Simulation summary

At the DFT-HSE06 level, Ag4C4N4Te3S in Pm (+1.5% biaxial strain in the (001) plane) shows a calculated minimum vertical band gap of 2.638 eV and a median optical excitation energy of 6.383 eV.

At the HSE06+D3 level, CH₆F₆N₃P in R3̄m shows a calculated minimum vertical band gap of 7.199 eV.

According to DFT-HSE06, scheelite-type ZrGeO₄ (-1% (001) biaxial strain) has a calculated minimum vertical band gap of 6.166 eV, a total energy per atom referenced to zero strain of 3.414 meV per atom and a half-trace of the in-plane stress tensor (compression negative) of -5.053 GPa.

According to DFT-HSE06, PbGe2H6 in C2/m has a calculated minimum vertical band gap of 0.996 eV.

At the HSE06+D3 level, C14H24Sn2 in C2/m shows a calculated minimum vertical band gap of 5.770 eV and a hole eff. mass (directional harmonic avg.) of 2.523 m₀.

At the r²SCAN0+SOC level, KZnP in P6̄m2 (keeping the RbZnP lattice) shows a calculated minimum vertical band gap of 2.051 eV.

At the DFT-r2SCAN level, Mg₂Zn₃S₂Te₃ in R3m (uniaxial strain ∥ [11̄00]: -3%, transverse dimensions constant) shows a calculated minimum vertical band gap of 1.043 eV.

According to r²SCAN+D4, C4F12O5Sb2 in C2/c (at 3 GPa) has a calculated minimum vertical band gap of 4.898 eV.

At the QSGW level, Kr in Im-3m shows a calculated minimum vertical band gap of 12.51 eV and a median optical excitation energy of 17.98 eV. When Kr (Fm-3m) is measured, the band gap is 11.59 eV.

According to DD-PBE0, C₂F₄ in P2₁/c has a calculated minimum vertical band gap of 9.749 eV.

According to HSE12, Ag4TeSeS6 in P1 has a calculated minimum vertical band gap of 2.590 eV and a median optical excitation energy of 5.871 eV.

At the vdW-DF3-opt2 level, C₁₆H₂₈N₂O₂Zn in C2 shows a calculated minimum vertical band gap of 2.837 eV.

According to TM, K₂O in P4₂/mnm has a calculated minimum vertical band gap of 0.393 eV.

At the HSE12 level, 3R-MoSe₂ ([0001] axis strained uniaxially by +2%) shows a calculated minimum vertical band gap of 2.205 eV. As measured, unstrained MoSe2 (P63/mmc) has a smallest direct gap of 1.55 eV (single crystal, 300 K, A exciton transition energy, exciton binding not added, piezoreflectance).

At the HLE16 level, Ba₂BiTaO₆ in C2/m (+3% (010) biaxial strain) shows a calculated minimum vertical band gap of 3.016 eV. In the lab, Ba2BiTaO6 (R-3) shows a band gap of 3.2 eV (film, 40 nm, optical absorption).

At the DFT-PBEsol level, Sr₃Mg₃SeTeS₄ in C2 shows a calculated minimum vertical band gap of 1.984 eV.

At the DD-RSH-CAM level, Ba₃TiO₅ in P4̄3m shows a calculated minimum vertical band gap of 4.817 eV.

According to OFR2, MgIn2Se2Te2 in C2 (-3.6% biaxial strain in the (001) plane) has a calculated minimum vertical band gap of 1.147 eV.

According to DD-r²SCANH, HfTiNi₂Si₂ in R3m has a calculated minimum vertical band gap of 1.413 eV.

According to DFT-HSE06, NaScBi₂O₆ in R3 has a calculated minimum vertical band gap of 1.917 eV.

At the DFT-HSE06 level, TlVF₈ in Amm2 ([001] axis strained uniaxially by +1%) shows a calculated minimum vertical band gap of 4.187 eV, a total energy per atom referenced to zero strain of 0.062 meV per atom and a uniaxial stress (tension positive) of 0.297 GPa.

According to PBEsol0, C3H9Br2ISe in C2/c has a calculated minimum vertical band gap of 4.083 eV.

According to evGW@r²SCAN, PS in P3̄m1 (remark: doubtful) has a calculated minimum vertical band gap of 0.740 eV.

At the TM level, SnZnSi₂O₆ in R3 (keeping the SnZnGe₂O₆ lattice) shows a calculated minimum vertical band gap of 2.871 eV.